We ran GAM on calcium at the lanthanum position in LaYPt₂ intermetallic in Amm2 (site fraction 1/6) and found that its density of electronic states g(E) within roughly 0.4 eV on either side of the Fermi level is 0.690 states/eV per atom. When neutral antisite copper on the nickel sublattice in NiAg₂Cu₄ intermetallic in I4mm (cell size N_atoms = 35) is calculated with DFT-PBEsol, the density of electronic states g(E) within roughly 0.4 eV on either side of the Fermi level is 0.396 states/eV per atom. When zinc at the aluminum position in CsCl-type nickel monoaluminide (6.25% Zn substitution) is calculated with DFT-PBEsol, the density of electronic states g(E) within roughly 0.4 eV on either side of the Fermi level is 0.451 states/eV per atom. We ran OFR2 on Sc₅As₂Se₂ in Cmce and found that its density of electronic states g(E) within roughly 0.4 eV on either side of the Fermi level is 0.779 states/eV per atom. When a neutral vacant titanium site (site 3 of 3) in Ti₄VO₈ (titanium vanadium oxide) in C2/m (cell size N_atoms = 26) is calculated with BLYP, the density of electronic states g(E) within roughly 0.4 eV on either side of the Fermi level is 0.340 states/eV per atom, the degree of spin polarisation around EF is 6.37 %, the cell spin magnetic moment is 1.573 μB and the maximum site-projected spin moment is 1.278 μB. When tungsten at the titanium position in Ti₃Se₄ (titanium selenide) in P6₃/m (site fraction 1/12) is calculated with v2-sregTM (remark: doubtful: the average over energy may be far from the value at the Fermi level itself, and can even change the other way), the density of electronic states g(E) within roughly 0.4 eV on either side of the Fermi level is 0.615 states/eV per atom. We ran SOGGA on a neutral vacant platinum site (8-fold site) in BaPt₄Al₆ intermetallic in P-6m2 (cell size N_atoms = 33) and found that its density of electronic states g(E) within roughly 0.4 eV on either side of the Fermi level is 0.374 states/eV per atom. We ran r2SCAN+SOC on Hf substituting for Ca in SrCa2Pt9 in C2/m (1 in 6) and found that its density of electronic states g(E) within roughly 0.4 eV on either side of the Fermi level is 0.579 states/eV per atom. When L12 Fe₃Ge is calculated with DFT (LDA), the density of electronic states g(E) within roughly 0.4 eV on either side of the Fermi level is 1.050 states/eV per atom and the maximum site-projected spin moment is 2.153 μB. Experimentally, it has an ordered moment of 2.2 μB (for Fe, by magnetisation measurements). We ran GFN1-xTB (tight binding) on antimony at the germanium position (site 4 of 5) in ordered Ge₂.₅Si₁.₅C₃ in Cm (site fraction 1/15) and found that its density of electronic states g(E) within roughly 0.4 eV on either side of the Fermi level is 0.147 states/eV per atom. We ran DFT-PBEsol on a neutral vacant strontium site in Sr₂Pd₆BSi in C2/m (cell size N_atoms = 30) and found that its density of electronic states g(E) within roughly 0.4 eV on either side of the Fermi level is 0.380 states/eV per atom. We ran DFT-r2SCAN on bismuth at the antimony position in HgSb₂ (mercury antimonide) in P-3m1 (5.56% Bi substitution) and found that its density of electronic states g(E) within roughly 0.4 eV on either side of the Fermi level is 0.312 states/eV per atom. We ran DFT-HSE06 on In₆GaSb₇ (indium gallium antimonide) in C2/m and found that its density of electronic states g(E) within roughly 0.4 eV on either side of the Fermi level is 0.515 states/eV per atom. We ran DFT (LDA) on NpSbSe in P4/nmm and found that its density of electronic states g(E) within roughly 0.4 eV on either side of the Fermi level is 2.155 states/eV per atom, its degree of spin polarisation around EF is 89.25 % and its maximum site-projected spin moment is 3.504 μB. When Pt substituting for Zr (3-fold site) in hexagonal ZrO in P-62m (11.1% Pt) is calculated with HSE03+SOC, the density of electronic states g(E) within roughly 0.4 eV on either side of the Fermi level is 0.151 states/eV per atom. We ran DFT-r2SCAN on neutral antisite tin on the palladium sublattice (site 2 of 2) in Pd₃Sn intermetallic in I4/mmm (cell size N_atoms = 32) and found that its density of electronic states g(E) within roughly 0.4 eV on either side of the Fermi level is 0.402 states/eV per atom. When Sc substituting for Zr (site 2 of 3) in Zr2S3 in R-3 (1 in 16) is calculated with DFT-r2SCAN, the density of electronic states g(E) within roughly 0.4 eV on either side of the Fermi level is 0.405 states/eV per atom. When a neutral vacant ruthenium site (site 1 of 3) in Ru₃CuAl₄ intermetallic in P4/mmm (cell size N_atoms = 32) is calculated with r2SCAN+D3(BJ)-ATM, the density of electronic states g(E) within roughly 0.4 eV on either side of the Fermi level is 0.393 states/eV per atom. When BaAg₂BiAs (barium silver bismuth arsenide) in P4/nmm is calculated with rev-vdW-DF2, the density of electronic states g(E) within roughly 0.4 eV on either side of the Fermi level is 0.272 states/eV per atom. We ran DFT-r2SCAN on a neutral Yb vacancy in YbNiSb in F-43m (24-atom cell) (remark: doubtful: the cells may be in different spin or electronic states, so their differences needn't come from the stated change) and found that its density of electronic states g(E) within roughly 0.4 eV on either side of the Fermi level is 0.819 states/eV per atom. We ran r2SCAN+rVV10 on Ni substituting for Pd (site 3 of 5) in TaPd14Cu in P4/mmm (1 in 28) and found that its density of electronic states g(E) within roughly 0.4 eV on either side of the Fermi level is 0.913 states/eV per atom, its degree of spin polarisation around EF is -7.03 %, its cell spin magnetic moment is 2.1 μB and its maximum site-projected spin moment is 1.211 μB. We ran r2SCAN+SOC on arsenic at the sulfur position (site 5 of 5) in Sn₄S₅SeTe₂ in Pm (site fraction 1/10) and found that its density of electronic states g(E) within roughly 0.4 eV on either side of the Fermi level is 0.195 states/eV per atom. We ran DFT (LDA) on a neutral N interstitial in La4Si3 in I-43d (28-atom cell) and found that its density of electronic states g(E) within roughly 0.4 eV on either side of the Fermi level is 0.680 states/eV per atom. When a neutral vacant iron site (site 4 of 4) in Ta₂NbFe₈Ga intermetallic in P3m1 (cell size N_atoms = 36) is calculated with DFT-PBEsol (remark: doubtful: the cells may be in different spin or electronic states, so their differences needn't come from the stated change), the density of electronic states g(E) within roughly 0.4 eV on either side of the Fermi level is 1.098 states/eV per atom, the cell spin magnetic moment is 0.019 μB and the maximum site-projected spin moment is 1.295 μB. When SrCu₁₂ intermetallic in C2/m is calculated with r2SCAN+rVV10+SOC, the density of electronic states g(E) within roughly 0.4 eV on either side of the Fermi level is 0.313 states/eV per atom. We ran DFT-r2SCAN on Li substituting for Mg in MgCuIn4 in I4/mcm (1 in 4) (remark: doubtful) and found that its density of electronic states g(E) within roughly 0.4 eV on either side of the Fermi level is 0.295 states/eV per atom. We ran DFT-HSE06 on Pd₅Au₂Te (palladium gold telluride) in C2/m and found that its density of electronic states g(E) within roughly 0.4 eV on either side of the Fermi level is 0.429 states/eV per atom. When a neutral vacant silicon site (site 4 of 5) in Ge₄Si₅C₃ in P3m1 (cell size N_atoms = 48) is calculated with r2SCAN+D3(BJ)+SOC, the density of electronic states g(E) within roughly 0.4 eV on either side of the Fermi level is 0.126 states/eV per atom. We ran DFT-r2SCAN on Pt₇Cu intermetallic in Fm-3m and found that its density of electronic states g(E) within roughly 0.4 eV on either side of the Fermi level is 1.132 states/eV per atom. When SrAgCuGe₂ (strontium silver copper germanide) in I-4m2 is calculated with OFR2, the density of electronic states g(E) within roughly 0.4 eV on either side of the Fermi level is 0.336 states/eV per atom. When neutral antisite zirconium on the tantalum sublattice in HfZrTa₂Ge₂ (hafnium zirconium tantalum germanide) in I4mm (cell size N_atoms = 30) is calculated with WC, the density of electronic states g(E) within roughly 0.4 eV on either side of the Fermi level is 0.534 states/eV per atom. When Ti2Ir2SiGe in Pmn21 is calculated with DFT (LDA), the density of electronic states g(E) within roughly 0.4 eV on either side of the Fermi level is 0.670 states/eV per atom.